Cu1 Rh1 Ru1 Ta1 (P4mm, no. 99); WC; formation enthalpy -0.28 eV atom⁻¹
xenotime-type LuPO4, pressurized to 12 GPa; PET-OMAD-S (machine-learned potential) (remark: without LO-TO splitting); highest phonon wavenumber at q = 0 (without LO–TO splitting) 1087 cm⁻¹; vs observed: LuPO4 (I41/amd) at ambient pressure: highest zone-centre phonon = 1067 cm⁻¹ (295 K, micro-Raman)